First-principles data

Cd4Se2STe (Pm) by LDA → volume 27.5 Å³/atom
NiAs-type CrTe by HSE → volume 23.7 Å³/atom [experiment: volume 21.31 Å³/atom (diffraction)]
LaN₂ (C2/c) by GGA-PBEsol → volume 14.2 Å³/atom
Sc₂AuIn (P4/mmm), at 2 GPa by r²SCAN → volume 20.5 Å³/atom
ordered Cd₀.₅Hg₀.₅S (P3m1), +2.4% biaxial strain in the (0001) plane by LDA → volume 24.8 Å³/atom
LiAlH2 (Cmcm) by WC → volume 12.9 Å³/atom
Hf3ZrTi2N6 (P4/mmm) by GGA-PBEsol → volume 10.9 Å³/atom
Mg₆Ti₂NbPb₃ (C2/m) by HSE → volume 20.3 Å³/atom
MgTiIrGa (F4̄3m), +2% uniaxial strain along [111] by GGA-PBEsol → volume 14.9 Å³/atom
In3Al2P3As2 (Imm2), -2% biaxial strain in the (001) plane by GGA-PBEsol → volume 23.8 Å³/atom
LaCu₂InO₄ (P3̄m1), +3% biaxial strain in the (0001) plane by HSE → volume 16.6 Å³/atom
Cs4ZnP2 (R-3m), +1.6% biaxial strain in the (0001) plane by r²SCAN → volume 44.3 Å³/atom
MnPt8 (I4/mmm) by r2SCAN+rVV10 → volume 15.0 Å³/atom
AlMoSiN (P6₃mc) by SCAN+rVV10 → volume 11.9 Å³/atom
ordered Mg₀.₅Zn₀.₅Pt (P4/mmm) by r²SCAN → volume 14.7 Å³/atom
YSbO4 (I41/amd) by r²SCAN → volume 14.7 Å³/atom